First-principles data

* Cd2SiGeN4 [P3m1], 1 + 1 superlattice: PET-MAD-S 1.6 (machine-learned potential) volume 12.8 A^3/atom
* orthorhombic SiSe2 [Ibam]: PBEsol+D3(BJ) (remark: doubtful: it relaxed to a cell whose proportions differ from the given one's by over 8%) volume 24.6 A^3/atom; vs measured: volume = 28.28 Å³/atom (diffraction)
* Sr2N [R-3m]: optB88-vdW volume 29.1 A^3/atom
* yttrium aluminum germanide (YAl2Ge2) [P-3m1]: PET-OMat-S (machine-learned potential) volume 21.1 A^3/atom; vs measured: volume = 20.52 Å³/atom (diffraction)
* ordered Sr0.5Ca0.5CoO2 [P4/mmm], 1 + 1 superlattice: BLYP volume 13.1 A^3/atom
* ordered LiTa0.5Nb0.5NCl [P-6m2], 3 + 3 superlattice: GGA-PBEsol volume 13.2 A^3/atom
* S2 Se2 Sn1 Zr1 [Pm], 1 + 1 superlattice: PBE+D3(BJ) volume 24.0 A^3/atom
* Pb1 S1 Sn1 Te1 [Pm], 1 + 1 superlattice: MACE-MPA-0 (machine-learned potential) volume 32.5 A^3/atom
* ordered BaZr0.5Ti0.5O3 [P4/mmm], 1 + 1 superlattice: GGA-PBEsol volume 13.6 A^3/atom
* ordered Cd0.5Hg0.5S [Pca2_1], 2 + 2 superlattice: PET-MAD-S 1.6 (machine-learned potential) volume 25.8 A^3/atom
* ordered In0.5Ga0.5P [Pmc2_1], 1 + 1 superlattice: GGA-PBE volume 23.5 A^3/atom
* ordered Mo0.5W0.5N [P-3m1], 3 + 3 superlattice: PET-OMat-S (machine-learned potential) volume 10.1 A^3/atom
* SrNaInHg [P4/nmm], 1 + 1 superlattice: GGA-PBE volume 30.2 A^3/atom
* yttrium tantalum silicide (YTaSi2) [Pmc2_1]: GGA-PBEsol volume 17.4 A^3/atom
* Lu2PBi [R-3m]: GGA-PBE volume 25.3 A^3/atom
* intermetallic ThAu [Cmcm]: GGA-PBEsol volume 25.1 A^3/atom
* HfZrSiGeO8 [P2], 2 + 2 superlattice: SevenNet-l3i5 (machine-learned potential) volume 10.4 A^3/atom
* ordered Si0.5Ge0.5S2 [Pccm], 1 + 1 superlattice: PBE+D3(BJ) volume 24.6 A^3/atom
* beryllium iron cobalt silicide (BeFeCoSi) [F-43m]: GGA-PBEsol volume 9.4 A^3/atom
* ordered SnS0.5Se0.25Te0.25 [Pm]: PET-OMAD-S (machine-learned potential) volume 26.2 A^3/atom
* Na2O [Pn-3m]: LDA volume 19.7 A^3/atom; vs measured: Na2O (Fm-3m): volume = 14.25 Å³/atom (diffraction)
* ordered Al0.5Ga0.5P [P3m1], 4 + 4 superlattice: GGA-PBE volume 20.9 A^3/atom
* hafnium zirconium cobalt phosphide (HfZrCoP) [P-1], 2 + 2 superlattice: GGA-PBE volume 16.4 A^3/atom
* Heusler LiAg2Sn [Fm-3m]: PET-OMat-S (machine-learned potential) volume 18.8 A^3/atom; vs measured: volume = 17.90 Å³/atom (293 K, diffraction)
* zinc-blende AlAs: GGA-PBE volume 23.5 A^3/atom; vs measured: volume = 22.67 Å³/atom (diffraction)
* barium bismuth antimonide (Ba4BiSb) [P4/mmm], 2 + 2 superlattice: GGA-PBEsol volume 41.8 A^3/atom
* alpha-WSi2: PET-OMAD-S (machine-learned potential) volume 13.4 A^3/atom; vs measured: volume = 13.48 Å³/atom (diffraction)
* ordered Sn0.5Ge0.5O2 [P-42_1m]: rigid-ion Morse (force field) volume 10.6 A^3/atom
* B1 In1 Sb2 [P-4m2]: r²SCAN volume 26.0 A^3/atom
* ordered MoTe0.5S0.5Se [R3m], 1 + 1 superlattice: PET-MAD-S 1.6+D3(BJ) (machine-learned potential) volume 21.0 A^3/atom
* copper palladium nitride (Cu3PdN) [Pm-3m]: MACE-MPA-0 (machine-learned potential) volume 11.6 A^3/atom
* platinum nickel palladium silicide (Pt2NiPdSi2) [P-4m2], 2 + 2 superlattice: MACE-MPA-0 (machine-learned potential) volume 14.9 A^3/atom